Computed values

At the r2SCAN+U level, triclinic copper iron vanadium oxide CuFe2V3O12 (P-1, no. 2) shows an energy of formation of -1.90 eV per atom. According to r2SCAN, Fe12Rh (R-3) has a bulk modulus of 180 GPa. According to r2SCAN+rVV10, tetragonal zirconium tantalum silicide Zr5TaSi4 (P4/m, no. 83) has a net moment of 0.00 μB per atom. According to HSEsol, Ca3TeO6 (P21/c) has an energy of formation of -2.54 eV per atom. According to r2SCAN, orthorhombic Hf-Co-In compound HfCoIn (Cmcm, no. 63) has a bulk modulus of 100 GPa. According to r2SCAN, rhombohedral aluminum titanium nitride Al2Ti5N3 (R-3m, no. 166) has a density of 4.52 g/cm³, an energy above competing phases of 9 meV/atom, a cohesive energy of 5.91 eV/atom and a states at Fermi level of 0.53 per eV per atom. At the r2SCAN level, monoclinic tin telluride Sn2Te5 (C2/m, no. 12) shows a volume of 36.9 Å³ per atom. According to r2SCAN+U, the (201) surface of Ni2CrO2(BO3) (Pbam) has an ionization potential of 5.00 eV. According to PBEsol, tetragonal lithium palladium hydride Li2Pd2H (P4/mmm, no. 123) (compare: elements) has a volume in PBEsol of 11.31 Å³ per atom and a formation energy in PBEsol of -0.405 eV per atom. At the HSE06+D3 level, orthorhombic P1 Pt1 S1 (Pbcn, no. 60) shows a calculated least direct gap of 2.57 eV, a calculated band gap with spin-orbit coupling of 2.30 eV and a density of 8.12 g/cm³. According to the study of adsorption in HSE06 (starting from r2SCAN's structures), the trigonal nickel copper antimonide NiCuSb2(10-10) surface (P-3m1, no. 164) has an adsorption energy of N by HSE06 of 2.35 eV. At the r2SCAN level, monoclinic BaTeO3 (barium tellurite) (P2_1/m, no. 11) shows a shear modulus of 23 GPa and a Young's modulus of 60 GPa. At the r2SCAN level, Zr6TlAl (P4/mmm) shows a bulk modulus of 102 GPa. At the G0W0 from r2SCAN level, monoclinic As4 S3 Se2 (C2/c, no. 15) shows a calculated band gap by G0W0 of 1.64 eV. At the r2SCAN level, tetragonal zircon BVO shows a volume of 14.3 Å³ per atom. In the lab, it shows a volume of 14.63 Å³/atom (diffraction). According to r2SCAN+rVV10, harmonic, Li2HfSe2S (Immm) has a lowest optical phonon at Γ (negative if imaginary) by r2SCAN of -10 cm⁻¹, a highest phonon at Γ without the LO shift by r2SCAN of 356 cm⁻¹, a lowest phonon among the waves that double the cell (negative if imaginary) by r2SCAN of -13 cm⁻¹, a most imaginary phonon (negative, or 0 if there is none) by r2SCAN of -13 cm⁻¹ and a top of the phonon spectrum by r2SCAN of 429 cm⁻¹.